{"formula": "Tl₆SeI₄", "sg": "P4/mnc", "xc": "r2SCAN", "cohesive energy E_coh [eV/atom]": 2.51}
{"formula": "PbBrF", "sg": "P4/nmm", "xc": "r2SCANh", "bulk modulus [GPa]": 39}
{"formula": "Ti2GaN", "sg": "P63/mmc", "xc": "r2SCAN+D3", "G_iso [GPa]": 125, "polycrystalline elastic modulus E [GPa]": 305, "effective isotropic Poisson ratio": 0.216, "elastic stiffness constant C11 [GPa]": 340, "elastic stiffness constant C12 [GPa]": 86.1, "elastic stiffness constant C13 [GPa]": 110}
{"formula": "calcite-type VBO₃", "xc": "LAK", "μ_spin(V) [μ_B]": 1.62}
{"formula": "cubic Laves phase HfV₂", "xc": "revPBE+D3", "net magnetization [Bohr magnetons per atom]": 0.00}
{"formula": "GaAs", "xc": "PBE+D3", "bulk modulus [GPa]": 68, "experimental value": "bulk modulus 75.3 GPa (293 K)"}
{"formula": "HoVO₄", "sg": "I4₁/amd", "xc": "optB88-vdW", "unit cell dimension a [Å]": 7.125, "cell parameter along the c axis [Å]": 6.287, "experimental value": "a = 7.06, c = 6.25 Å (diffraction)"}
{"formula": "CdMoTeO₆", "sg": "P4̄2₁m", "xc": "r2SCAN0", "unit cell dimension a [Å]": 5.248, "cell parameter along the c axis [Å]": 9.133, "experimental value": "a = 5.284 Å (tetragonal)"}